First-principles data

At the PET-OMat-S (machine-learned potential) level, GeSi3TiV (space group C222, orthorhombic) shows an average volume per atom of 14 A^3/atom. At the MACE-MPA-0 (machine-learned potential) level, a neutral titanium antisite on the strontium site in HfO6Sr2Ti (space group I4/m, tetragonal) (30-atom cell, chemical potentials of the pure elements) shows a formation enthalpy of 2.6 eV. According to PBE+D3(BJ), the CdO2Zn(11-20) surface (space group R3m, rhombohedral) (thickness t = 5.0 Å) has a theoretical direct band gap of 1.201 eV. According to hybrid DFT (HSE06), the (100) surface of YVO4 (space group I41/amd) (10.7 Å film) has a theoretical direct band gap of 4.522 eV. In the lab, bulk YVO4 (I41/amd) shows an optical gap of 3.7 eV (powder, 295 K, inflection point of the photoluminescence excitation edge). At the DFT-PBE level, a neutral arsenic antisite on the gallium site in As2GaIn (space group P3m1, trigonal) (calculated in a cell of 36 atoms) (remark: doubtful) shows a total magnetization of the cell of 0.248 Bohr magnetons and a largest local spin magnetic moment μ_spin of 0.026 Bohr magnetons. According to WC, the Cd2ClP(11-20) surface (space group R3m, rhombohedral) (thickness t = 10.8 Å) has an IP of 4.9 eV. According to HSE06@PBE, a nanosheet of CGe2O2 (space group I-4m2, tetragonal) (2L) has an IP of 8.5 eV. At the DFT-PBEsol level, the Al4As4GaSb(11-20) surface (space group R3m, rhombohedral) (thickness t = 8.2 Å) shows a conduction band minimum below the vacuum level of 4.3 eV. At the DFT-PBE level, the (10-11) surface of Ni2Cu3 (space group R-3m) (6.5 Å film) shows a magnetization M of 0.2 μ_B/atom. According to TPSS, a neutral silicon vacancy (site 6 of 7) in Si11Sn (space group R3, rhombohedral) (calculated in a cell of 48 atoms) (remark: doubtful: the k-points may have missed a band edge, or a crossing of bands) has a theoretical energy gap between occupied and unoccupied states of 0.036 eV. According to DFT-PBEsol, neutral interstitial nickel in NiPdSi2 (space group P21/m, monoclinic) (32-atom cell, chemical potentials of the pure elements) (remark: doubtful: it includes the strain energy of another functional's geometry) has a formation enthalpy of -0.1 eV. At the DFT (r2SCAN) level, AsGa2P (space group Pmn21, orthorhombic) shows an average volume per atom of 21 A^3/atom.